gray As (space group R-3m) (-2.4% biaxial strain in the (0001) plane) was studied in r2SCAN+rVV10, where its elastic strain energy equals 7.066 meV per atom and its direction-averaged in-plane stress σ_ip (positive for tension) equals -1.807 GPa.

4H-GeC was studied in r2SCAN, where its m_h* (harmonic average over directions) equals 0.436 mₑ.

Within HSE06, cubic perovskite BaNbO3 (P = 6 GPa) is found to have a calculated E_g of 0.0 eV.

Ruddlesden-Popper Ba4Zr3S10 (space group I4/mmm) was studied in CHGNet 0.3.0 (machine-learned potential), where its V/N equals 27 Å^3/atom.

K2Au2ZrTe4 (space group C222) was studied in PBEsol, where its formation energy equals -0.6 eV/atom.

Fe4IrGa5 (space group P4/mmm) was studied in OFR2, where its magnetic moment equals 0.3 μB per atom.

Within HSE06, SnGa2GeP4 (space group Fmm2) is found to have a calculated E_g of 0.0 eV.

AgSe (space group I4/m) was studied in PBEsol, where its electronic DOS in a window of about ±0.2 eV centered on the Fermi energy equals 0.318 states/eV per atom.

Au5NiSb (space group P4/mmm) (on the lattice of Au5NiAs) was studied in LDA (VWN), where its electronic DOS in a window of about ±0.2 eV centered on the Fermi energy equals 0.475 states/eV per atom.

Within LDA, FeTi2Si2 (space group C2/m) (-3% (001) biaxial strain) is found to have an electronic DOS in a window of about ±0.2 eV centered on the Fermi energy of 0.504 states/eV per atom, an elastic strain energy of 31.31 meV per atom and a direction-averaged in-plane stress σ_ip (positive for tension) of -12.84 GPa.

Within SevenNet-0 (machine-learned potential), Nb8Al (space group C2/m) is found to have a bulk modulus B of 159 GPa.

ordered FeSn0.5Si0.5 (space group P4/mmm) was studied in WC, where its calculated E_g equals 0.0 eV.

MnGaNO (space group Pca21) (lattice parameters set to ZnGaNO values) was studied in HSE06 (remark: doubtful), where its reflectivity at 589 nm equals 14.52 % and its 589 nm extinction coefficient equals 0.139.

ordered Mg0.2Cd0.8O (space group I4/m) (+1% uniaxial strain parallel to [100]) was studied in HSE06, where its calculated direct band gap equals 2.532 eV, its elastic strain energy equals 0.486 meV per atom and its σ (uniaxial, tension positive) equals 1.355 GPa.

Y6OsO12 (space group R-3) was studied in optPBE-vdW, where its formation energy equals -3.3 eV/atom.

Within AM05, Zr2CoNi3Ge3 (space group Amm2) is found to have an electronic DOS in a window of about ±0.2 eV centered on the Fermi energy of 0.688 states/eV per atom.

ZrWGe (space group P4/nmm) was studied in mBEEF, where its V/N equals 17 Å^3/atom.

C8H8N2O2 (space group C2/c) (P = 4.5 GPa) was studied in r2SCAN+D3(BJ), where its lowest optical-branch frequency at the BZ center (negative for an imaginary mode) equals 100.7 cm-1.

V2Pt3 (space group Immm) (+3% (100) biaxial strain, out-of-plane dimension fixed) was studied in MEAM (force field), where its elastic strain energy equals 44.19 meV per atom and its direction-averaged in-plane stress σ_ip (positive for tension) equals 14.89 GPa.

Within r2SCAN, Ba2Pt2Pd2As3 (space group I-4m2) is found to have a calculated E_g of 0.0 eV.

Within PBEsol, ZnLuAlS4 (space group I-4) is found to have an elastic stiffness constant C33 of 17.04 GPa, an elastic stiffness constant C44 of 16.12 GPa, a Poisson's ratio (Voigt–Reuss–Hill average) of 0.324, a longitudinal sound speed in the polycrystalline material of 3.169 km s⁻¹, a polycrystalline transverse sound velocity of 1.619 km s⁻¹ and an elastic Debye temperature θ_D of 196.0 K.

Zn3Bi2S2Cl8 (space group C2/m) was studied in r2SCAN+D3(BJ), where its m_h* (harmonic average over directions) equals 1.542 mₑ.

C4H12I4N2 (space group P-1) (at 3 GPa) was studied in r2SCAN+D3(BJ), where its calculated direct band gap equals 1.919 eV.

Within HSE06, Pt2Pd3Cu (space group P4/mmm) (+0.8% uniaxial strain along [100]) is found to have a calculated E_g of 0.0 eV.

NbNiAs (space group P-62m) was studied in PBEsol, where its bulk modulus B equals 206 GPa.

Within r2SCAN, YF3 (space group Pmmn) is found to have a calculated E_g of 7.6 eV.

Within EAM (force field), Pd3Pb (space group Pm-3m) is found to have a V/N of 18 Å^3/atom. In experiments on it, the volume is 16.16 Å³/atom (diffraction).

Within PET-OMat-S (machine-learned potential), NbIrGa5 (space group P4/mmm) is found to have a formation energy of -0.3 eV/atom.

Within r2SCAN, Lu4AsTe3 (space group Cmmm) is found to have a largest Te–ligand distance in the first coordination shell of 3.224 Å.

Pd3Pt2Ni3 (space group R3m) (P = 8 GPa) was studied in r2SCAN, where its magnetic moment equals 0.5 μB per atom.

Within optB88-vdW, Si2H4O2SSe (space group Pc) (P = 3 GPa) is found to have a calculated direct band gap of 3.417 eV.

SrPb2Se3 (space group Immm) was studied in LDA (VWN), where its average electron effective mass equals 0.20 mₑ.